WC gives hexagonal CrTa2N3 [P-6m2] (under an applied pressure of 4 GPa) a DOS within ~0.2 eV of EF of 0.450 states/eV per atom.
rigid-ion Morse (force field) gives BaSrO2 [P4/mmm] (remark: without LO-TO splitting) a highest phonon wavenumber at q = 0 (without LO–TO splitting) of 423 1/cm.
MACE-MPA-0 (machine-learned potential) gives orthorhombic PtPdGe2 [Pmc2_1] a lowest Γ-point phonon frequency excluding acoustic modes (imaginary reported as negative) of 54.16 1/cm.
MACE-MPA-0 (machine-learned potential) gives hexagonal InAg2 [P6_3/mmc] a volume per atom of 20 Å^3/atom.
Measurements on AlNaH4 (I41/a) find a volume of 11.92 Å³/atom (diffraction). PBE+D3(BJ) predicts that α-AlNaH4 has a volume per atom of 11 Å^3/atom.
r2SCAN predicts that alpha-NiS has a DOS within ~0.2 eV of EF of 0.640 states/eV per atom and a ⟨vF⟩ of 3.402 10⁵ m/s.
MACE-MPA-0 (machine-learned potential) gives tetragonal ordered Hf0.5Zr0.5O2 [P4/mmm] a volume per atom of 11 Å^3/atom.
revPBE+D3(BJ) predicts that trigonal ordered AlSe0.75S0.25 [P3m1] ((0001) in-plane biaxial strain of -3%) has a volume per atom of 22 Å^3/atom.
Experimentally, Ag2LiGe (Fm-3m) has a volume of 15.82 Å³/atom (diffraction). PBE gives cubic Ag2LiGe [Fm-3m] a volume per atom of 17 Å^3/atom.
SevenNet-l3i5 (machine-learned potential) gives hexagonal Pd10YNa [P6/mmm] ([0001] axis strained uniaxially by -0.8%) an elastic strain energy of 0.666 meV atom⁻¹ and a σ (uniaxial, tension positive) of -1.450 GPa.
TASK gives Ge2SSe [Pmn21] an electron band mass of 0.29 mₑ.
PET-OMAD-S (machine-learned potential) gives monoclinic ordered NbMoSe3.5Te0.5 [Pm] (remark: doubtful: it includes the strain energy of another functional's geometry) a formation energy per atom of -0.7 eV per atom.
HSE06 gives monoclinic ordered Hf0.25Zr0.25Ti0.5O2 [Pm] a theoretical Eg^dir of 4.497 eV.
r2SCAN gives orthorhombic NbTa2TiO8 [Immm] (under an applied pressure of 4 GPa) a DOS within ~0.4 eV of EF of 0.484 states/eV per atom.
LDA predicts that HgZn4S3Se2 [R3m] has a volume per atom of 21 Å^3/atom.
Measurements on VBiPb2O6 (Pc) find a volume of 16.36 Å³/atom (diffraction). PBEsol gives tetragonal VBiPb2O6 [P4/mmm] (remark: not the ground state) a volume per atom of 14 Å^3/atom.